When SrCa2NSb (space group P4/mmm, #123) is calculated with DD-r2SCANH, the theoretical band gap is 1.1 eV.
We ran DFT (PBEsol) on Ga3InS6 (space group R3) and found that its Debye temperature from elastic constants is 316.2 K.
We ran hybrid DFT (HSE06) on YAg2Zn2 (space group I4/mmm, #139) (remark: without LO-TO splitting) and found that its highest optical phonon frequency at Γ is 223 cm-1.
When Cu2HgGeS2Te2 (space group Fmm2, #42) (+1.6% (010) biaxial strain) is calculated with DFT (r2SCAN), the cell length a is 8.417 Å, the b is 8.249 Å, the unit-cell parameter c is 11.38 Å, the mass per unit volume is 6.048 g/cm3, the mean nearest-neighbour (NN) spacing is 2.441 Å and the shortest Cu–neighbor distance in the first coordination shell is 2.331 Å.
When B5N3Sb2 (space group Imm2, #44) is calculated with DFT (PBEsol), the optical reflectivity at a wavelength of 589 nm is 56.07 %, the extinction coefficient at 589 nm is 2.724, the 193 nm refractive index is 1.609 and the extinction coefficient at 193 nm is 1.870.
When TiHfCN (space group I-4m2, #119) is calculated with DFT (r2SCAN), the atomic volume is 11 Å³ per atom.
When BaCa3S4 (space group P4/mmm) is calculated with CAM-B3LYP+SOC, the bulk modulus B0 is 54 GPa.
When Ta3Ru (space group Pm-3n, #223) is calculated with DFT (r2SCAN), the heat of formation is -0.3 eV per atom.
When Sc3VN4 (space group Cmmm, #65) is calculated with DFT (r2SCAN), the atomic volume is 11 Å³ per atom.
When Hf2ZrTaN4 (space group P3m1, #156) is calculated with HSE12, the theoretical band gap is 0.0 eV.
When K2HOCl (space group P2_1/m, #11) is calculated with DFT (r2SCAN), the low-frequency dielectric constant is 6.
When LT-TiPtGe ((001) in-plane biaxial strain of +1.6%, no out-of-plane cell relaxation) is calculated with GW (G0W0@PBE), the theoretical band gap is 1.2 eV.
We ran DFT (r2SCAN) on SrAu2 (space group Fd-3m, #227) and found that its mass per unit volume is 11.56 g/cm3, its mean nearest-neighbour (NN) spacing is 3.069 Å, its cell length a is 8.209 Å and its mean Au-site bond distance (CN = 6) is 2.902 Å.
When palladinite (palladium(II) oxide) (+3% axial strain in the [001] direction) is calculated with r2SCAN0, the atomic volume is 12 Å³ per atom. As measured, unstrained PdO (P42/mmc) has a volume of 12.23 Å³/atom (diffraction).
When MgInAlO4 (space group R3m, #160) is calculated with MS0, the harmonic average of the effective mass of holes over crystal directions is 2.546 mₑ.
We ran DFT (r2SCAN) on HfZr3Cu2 (space group P4mm, #99) and found that its electronic density of states near the Fermi level (within about 0.2 eV) is 0.536 states/eV per atom, its direction-averaged ωp is 3.480 eV, its in-plane Drude plasma frequency is 3.734 eV, its ωp ∥ c is 2.908 eV, its bulk resistivity × MFP, directional mean is 18.57 10⁻¹⁶ Ω m² and its ρλ perpendicular to the c-axis is 15.51 10⁻¹⁶ Ω m².